Calculated properties

Crystal  Space group  System  Method  Remark  Result  experimental value
O₃Sc₂  R-3, No. 148  -  r²SCAN  -  ε(0) 18  O3Sc2 (Ia-3): static permittivity 14
AgH₆MgRh  F-43m, No. 216  -  r²SCAN  -  cell volume per atom 9 Å3/atom  -
Ge₂S₃SeSn₂  R3m, No. 160  sheared by +3.38% between the [1-100] and [0001] axes  HSE06  doubtful: it relaxed to a cell whose proportions differ from the given one's by over 8%  total energy per atom referenced to zero strain 2.290 meV atom⁻¹; tangential stress 0.943 GPa  -
Al₂Ga₂N₃P  Cmm2, No. 35  -  r²SCAN  -  transverse wave speed c_T in a polycrystalline solid 4.658 km s⁻¹; θ_D^el 655.5 K  -
BaSe₃  P-42₁m, No. 113  uniaxially strained by +1.2% along [100]  PBEsol  without LO-TO splitting  maximum zone-center phonon frequency (no LO-TO splitting) 242 cm-1  -
chalcopyrite CuInS₂  I-42d, No. 122  ε_biax = -1.5% in the (001) plane  PET-MAD-S 1.6 (machine-learned potential)  -  total energy per atom referenced to zero strain 1.780 meV atom⁻¹; mean in-plane stress (negative in compression) -0.913 GPa  -
Ga3Al5As4P4  R3m  -  PET-OMAD-S (machine-learned potential)  without LO-TO splitting  maximum zone-center phonon frequency (no LO-TO splitting) 447 cm-1  -
gamma-InSe  -  -  r2SCAN+D3(BJ)  -  lowest zone-centre optic mode frequency (negative when imaginary) 40.45 cm-1  -
ordered Sn₀.₂₅Si₀.₂₅Ge₀.₅  Pmm2, No. 25  P = 1.5 GPa  r²SCAN  -  cell volume per atom 24 Å3/atom  -
IrRuS₆Sr  P312, No. 149  -  HSE06  without LO-TO splitting  maximum zone-center phonon frequency (no LO-TO splitting) 385 cm-1  -
As₂BaCrNi  I-4m2, No. 119  ε_biax = +3.6% in the (100) plane  r2SCAN+rVV10  doubtful  near-Fermi-level density of states (DOS, window half-width ≈ 0.2 eV) 0.358 states/eV per atom; spin polarisation near the Fermi level 88.83 %; highest spin moment of any atom 2.927 μB; total energy per atom referenced to zero strain 22.50 meV atom⁻¹; mean in-plane stress (negative in compression) 4.551 GPa  -
B1 FNa  -  ε_biax = +1.5% in the (111) plane  LDA (VWN)  -  calculated bandgap 6.0 eV  unstrained FNa (Fm-3m): band gap 11.5 eV (approximate)
Mg₂Y  I4/mmm, No. 139  -  r²SCAN  without LO-TO splitting  maximum zone-center phonon frequency (no LO-TO splitting) 236 cm-1  -
Nb₃Pt₂V₃  Pmm2, No. 25  -  HSE06  -  calculated bandgap 0.0 eV  -
hexagonal perovskite Ba₅O₁₅Ta₄  -  -  PBEsol  -  cell volume per atom 14 Å3/atom  volume 14.29 Å³/atom (298 K, diffraction)
Al₅Rh₃  P-6m2, No. 187  -  BEEF-vdW  -  cell volume per atom 15 Å3/atom  -